## Rb₂OsO₄ in I4/mmm
r2SCAN results
G: 36 GPa
elastic modulus (E): 94 GPa

## PbCl2-type BaF₂
r2SCAN results
G: 21 GPa
elastic modulus (E): 56 GPa
experiment: BaF2 (Fm-3m): shear modulus = 25.5 GPa (298 K, ultrasonic pulse superposition); BaF2 (cubic, Fm-3m): Young's modulus = 65 GPa (293 K, polycrystal average from single-crystal data)

## Hf2Pd in I4/mmm
PBE results
G: 55 GPa
elastic modulus (E): 146 GPa

## GdB₂ in P6/mmm
r2SCAN results
G: 121.5 GPa
elastic modulus (E): 287 GPa

## CeNi₃In₂ in P6/mmm
PBE results
G: 24.9 GPa
elastic modulus (E): 69 GPa

## CoB in P213
PBE results
G: 122 GPa
elastic modulus (E): 320 GPa

## Hf₂Nb₂N₃ in R3̄m
r2SCAN results
G: 91.3 GPa
elastic modulus (E): 244 GPa

## Ta₃Co₇B₂ in R3̄m
PBE results
G: 115.8 GPa
elastic modulus (E): 303 GPa

## TlYS₂ in R3̄m
r²SCAN+rVV10 results
G: 30 GPa
elastic modulus (E): 76 GPa

## Nb₂Ru in I4/mmm
r2SCAN results
G: 63.8 GPa
elastic modulus (E): 175 GPa

## V₅Be₂B₄ in Immm
r2SCAN results
G: 148 GPa
elastic modulus (E): 360 GPa

## KMo₄O₃N₃ in P4̄m2
PBE results
G: 126 GPa
elastic modulus (E): 316 GPa

## MgTlBi in P6̄2m
r²SCAN+rVV10 results
G: 14 GPa
elastic modulus (E): 36 GPa

## AuTl₂As in Cmcm
r²SCAN+rVV10 results
G: 4 GPa
elastic modulus (E): 11 GPa

## NiSe in R3m
r2SCAN results
G: 52 GPa
elastic modulus (E): 126 GPa

## LiHfIrSn in F4̄3m
r2SCAN results
G: 82 GPa
elastic modulus (E): 210 GPa